Calculated properties

Sc2YAlO6 [P-6m2, No. 187], pressure: 16 GPa / DFT-LDA / volume per atom: 11 Å³ per atom
SrCaTi2O6 [P4/mmm, No. 123] / GGA-PBE / volume per atom: 12 Å³ per atom
ilmenite-type ZnTiO3 [R-3, No. 148], under biaxial strain of +1.2% in the (11-20) plane / GGA-PBEsol / volume per atom: 10 Å³ per atom
zincblende BP / PBEsol+D3 / volume per atom: 12 Å³ per atom; vs expt.: volume = 11.77 Å³/atom (diffraction)
Sc2BiAlO6 [R3, No. 146] / GGA-PBEsol / volume per atom: 12 Å³ per atom
Ir2Ni2SiGe3 [Pm], +1% biaxial strain in the (001) plane / PET-OMAD-S (machine-learned potential) / volume per atom: 14 Å³ per atom
TiSn2SiO8 [P3m1, No. 156], pressure: 2 GPa / PET-MAD-S 1.6+D3(BJ) (machine-learned potential) / volume per atom: 24 Å³ per atom
wurtzite InSb [P63mc] / DFT-LDA / volume per atom: 34 Å³ per atom; vs expt.: InSb (F-43m): volume = 33.98 Å³/atom (diffraction)
Cd2Br3I [P-6m2, No. 187] / DFT-LDA / volume per atom: 34 Å³ per atom
YCl [R-3m, No. 166] / r2SCAN+rVV10 / volume per atom: 28 Å³ per atom
ScInN2 [P4/mmm], at 1.5 GPa / r2SCAN+rVV10 / volume per atom: 12 Å³ per atom
CrMnO4 [P2_1/m, No. 11] / MACE-MPA-0 (machine-learned potential) / volume per atom: 11 Å³ per atom; vs expt.: CrMnO4 (Cmcm): volume = 12.84 Å³/atom (298 K, diffraction)
B1 YS / GGA-PBE / volume per atom: 21 Å³ per atom; vs expt.: volume = 20.65 Å³/atom (diffraction)
Pt3PdGe2Si2 [Pm, No. 6], uniaxial strain ∥ [001]: +0.8% / GGA-PBEsol / volume per atom: 16 Å³ per atom
BaSrZr2O6 [Amm2] / rigid-ion Morse (force field) (remark: doubtful) / volume per atom: 15 Å³ per atom
W6Ir5Pt [Pmm2, No. 25] / GGA-PBEsol / volume per atom: 15 Å³ per atom
TiTaSi4 [F222, No. 22] / PET-OMat-S (machine-learned potential) / volume per atom: 14 Å³ per atom
La2CrO6 [I-42m, No. 121] / GGA-PBEsol / volume per atom: 15 Å³ per atom; vs expt.: La2CrO6 (C2/c): volume = 14.26 Å³/atom (diffraction)
V6GaAl5 [C2/m, No. 12] / GGA-PBEsol / volume per atom: 14 Å³ per atom
Hf4Sn2SiGeO16 [P-4m2, No. 115], uniaxial strain ∥ [100]: -1% / GGA-PBEsol (remark: doubtful: the cells may differ in a second way, such as a distortion that only some of them made, so their differences needn't come from the stated change) / volume per atom: 12 Å³ per atom
HfZrTi2Se8 [P2/m, No. 10] / optB88-vdW / volume per atom: 24 Å³ per atom
Pb2SeTe [Pm, No. 6], under biaxial strain of +3% in the (010) plane / MS2 / volume per atom: 32 Å³ per atom
Nb3WNi4Si4 [Pm, No. 6], under biaxial strain of -2.4% in the (001) plane / DFT-LDA / volume per atom: 12 Å³ per atom
GeSi4C5 [I-4m2, No. 119] / r2SCAN+D3(BJ) / volume per atom: 11 Å³ per atom